[revTPSS] InNaO (P4/mmm, #123), ε_biax = +0.75% in the (001) plane: density of states within about 0.2 eV of the Fermi level = 0.222 states/eV per atom, mean Fermi velocity = 5.351 10⁵ m/s
[DFT-LDA] ThPt₃ (Pm-3m, #221) (remark: without LO-TO splitting): highest zone-center phonon frequency = 151 cm-1
[PBE+U] ilmenite-type MnSnO3 (R-3): volume = 12.5 Å³/atom; vs measured: volume = 12.02 Å³/atom (diffraction)
[r2SCAN meta-GGA] Ru₃Pt (Pm-3m, #221): elastic constant C44 = 243.1 GPa, Poisson's ratio (Hill average) = 0.241, longitudinal speed of sound in a polycrystal = 6.327 km/s, transverse speed of sound in a polycrystal = 3.696 km/s, elastic Debye temperature = 506.8 K
[GGA-PBEsol] PtCuAl₄ (Cmmm, #65): formation energy = -0.34 eV/atom
[GGA-PBEsol] WReO₆ (P4/mmm, #123), pressurized to 4 GPa: volume = 13.4 Å³/atom
[GGA-PBEsol] Lu4Ag2LiCuS8 (Cm): hole mass (harmonic mean over directions) = 0.572 m_e
[GGA-PBE] ordered Ta₀.₅Nb₀.₅C (P4/mmm, #123), pressurized to 10 GPa: density of states within about 0.2 eV of the Fermi level = 0.325 states/eV per atom, mean Fermi velocity = 8.818 10⁵ m/s
[r2SCAN meta-GGA] CdAu₃ (Pm-3m, #221) (remark: doubtful): density of states within about 0.2 eV of the Fermi level = 0.299 states/eV per atom, mean Fermi velocity = 11.96 10⁵ m/s
[GGA-PBEsol] VSe (Cmcm, #63): calculated band gap = 0.23 eV
[GW (G₀W₀@PBE)] NaAgTa₂O₆ (R3, #146): calculated smallest direct gap = 3.528 eV
[DFT-LDA] TiCu (P4/nmm): volume = 13.4 Å³/atom; vs measured: volume = 14.22 Å³/atom (diffraction)
[r2SCAN meta-GGA] Al2Zr2O7 (C2/m), at 12 GPa: longest distance from Al to its first shell of neighbours = 1.805 Å, change in volume = -9.341 %
[rev-vdW-DF2] Li2AgAl (F-43m): density of states within about 0.2 eV of the Fermi level = 0.327 states/eV per atom, mean Fermi velocity = 9.900 10⁵ m/s
[GGA-PBEsol] alpha-LiBi, pressurized to 2 GPa: lowest optical phonon at the zone centre (negative if imaginary) = 211.6 cm⁻¹
[HSE06 hybrid DFT] Ge₂ZnH₆ (I4/mmm, #139): calculated band gap = 0.00 eV
[GGA-PBE] Li₅Sb (R32, #155): volume = 18.4 Å³/atom
[r2SCAN meta-GGA] V2Mo4InO17 (P-3m1): largest spin moment on one atom = 0.680 μB
[revPBE] CoPtNi₂ (Pmmm, #47) (remark: doubtful: it includes the strain energy of another functional's geometry): formation energy = -0.02 eV/atom
[GGA-PBE] Ca₂CuSbO₄ (P4/mmm, #123), pressurized to 15 GPa: volume = 12.2 Å³/atom
[r2SCAN meta-GGA] ordered Zr₀.₅Ti₀.₅S₂ (P-4m2, #115): calculated band gap = 0.48 eV
[DFT-LDA] Pb₂InTaO₆ (P4/mmm, #123): density = 9.967 g/cm³, mean distance to the nearest neighbour = 2.137 Å, lattice constant a = 4.048 Å, lattice constant c = 8.198 Å, mean distance from the Ta site to its 6 nearest neighbours = 1.996 Å
[optB88-vdW] LaCN₂Cl (P2₁/m, #11) (remark: doubtful): mean electron effective mass = 2.62 m_e
[DFT-LDA] ZrWSi2 (Pmmm): volume = 15.4 Å³/atom
[GFN1-xTB (tight binding)] ordered In₀.₄Ga₀.₂Al₀.₄P (Cm, #8), ε_biax = -2% in the (010) plane: energy relative to the unstrained cell = 7.657 meV/atom, mean in-plane stress, positive in tension = -2.647 GPa
[PW91] CrTiCN (P4/mmm, #123), under uniaxial strain of -1% in the [100] direction (remark: not the ground state): net magnetic moment = 0.51 μB/atom
[PBE+U] LiMn₄Fe₃O₁₂ (Im-3, #204): formation energy = -1.72 eV/atom
[PET-OMat-S (machine-learned potential)] Cr₄ZrVC₄ (C2/m, #12): volume = 10.5 Å³/atom
[DFT-LDA] CdHfCl₆ (R-3m, #166): mean electron effective mass = 1.22 m_e
[GGA-PBE] ordered Ga₀.₂Al₀.₈Sb (Cm, #8), ε_biax = -1.2% in the (100) plane: lattice constant a = 14.61 Å, lattice constant b = 4.358 Å, lattice constant c = 10.66 Å, density = 4.393 g/cm³, mean distance to the nearest neighbour = 2.676 Å, shortest distance from Sb to its first shell of neighbours = 2.671 Å
[MACE-MPA-0 (machine-learned potential)] Si₂C (P3m1, #156), pressurized to 2 GPa: volume = 12.6 Å³/atom
[GGA-PBEsol] ordered Ba₀.₅Ca₀.₅TiO₃ (P4mm, #99): hole mass (harmonic mean over directions) = 1.407 m_e